Calculated properties

A neutral Zr vacancy (VZr) (site 1 of 3) in HfZr3S8 in P1 (cell size N_atoms = 24) was studied in PBEsol (remark: doubtful: the moment doesn't fit the electron count, so bands are partly filled on this k-mesh), where its total spin magnetic moment of the cell equals 0.845 Bohr magnetons and its maximum atom-resolved spin moment equals 0.264 Bohr magnetons.
Within LDA, substitutional P on the As site (PAs) (site 4 of 4) in In3GaAs4 in R3m (sublattice concentration 1/16) (remark: doubtful: it includes the strain energy of another functional's geometry) is found to have an energy of substitution of -0.07 eV.
Within PET-OMat-S (machine-learned potential), substitutional Ga on the Ge site (GaGe) in GeSi4 in C2/m (sublattice concentration 1/6) is found to have an energy of substitution of 0.44 eV.
A neutral Cl vacancy (VCl) in rocksalt lithium chloride (cell size N_atoms = 54) was studied in vdW-DF, where its total spin magnetic moment of the cell equals 1 Bohr magnetons and its maximum atom-resolved spin moment equals 0.122 Bohr magnetons.
Within PBE, CsKAgBiBr6 in F-43m is found to have a calculated band gap Eg of 1.18 eV.
The (10-10) surface of NbSiC2 in P63mc (13.8 Å film) was studied in PBEsol, where its work function Φ equals 4.63 eV.
Be2Zn4Te2SSe3 in Cm was studied in PBE (remark: doubtful: it includes the strain energy of another functional's geometry), where its alloy formation enthalpy from the P1 parent compounds Be2Zn4S3Se3 and Be2Zn4Te3Se3 equals 43.15 meV/atom.
Within HSE06, a (100) slab of Cu3BrI2 in Imm2 (t_film = 8.5 Å) is found to have a calculated band gap Eg of 2.95 eV.
FeB-type titanium monosilicide in Pnma was studied in PBE, where its a-axis length equals 6.534 Å, its b-axis length equals 3.646 Å, its c-axis length equals 5.006 Å, its theoretical density equals 4.229 g/cm³, its mean nearest-neighbour distance equals 2.486 Å and its minimum distance between any two atoms equals 2.406 Å. Measurements on it find a = 6.55, b = 3.64, c = 4.99 Å (published cell of synthetic TiSi, on the paper's own axes) and a density of 4.32 g/cm³ (orthorhombic, theoretical density).
A (111) slab of cubic barium chloride in Fm-3m (t_film = 12.8 Å) was studied in LDA, where its electron affinity χ equals 2.30 eV.
Zn substituting for Ga in a sheet of InGa2Al3Te6 (1 in 6) was studied in PBEsol (remark: doubtful), where its total spin magnetic moment of the cell equals 0.499 Bohr magnetons and its maximum atom-resolved spin moment equals 0.100 Bohr magnetons.
The (11-20) surface of nickeline (NiAs) in P63/mmc (7.3 Å film) was studied in PBEsol, where its electronic density of states near the Fermi level (within about 0.4 eV) equals 0.614 states/eV per atom.
Within PBEsol, a (100) slab of GeSc2Te4 in I-4m2 (t_film = 5.8 Å) is found to have a surface energy σ of 0.26 J m⁻².
A nanosheet of AsSbCl3I3 in P3 (2-layer slab) was studied in r2SCAN+rVV10 (remark: doubtful), where its valence band maximum below the vacuum level equals 6.99 eV.
orthorhombic tungsten diphosphide was studied in PBEsol, where its volume equals 14.5 Å3/atom. Measurements on it find a volume of 14.64 Å³/atom (diffraction).
A nanosheet of TiCrBr3Cl3 was studied in PBE (remark: doubtful: it includes the strain energy of another functional's geometry), where its formation energy per atom equals -1.26 eV/atom.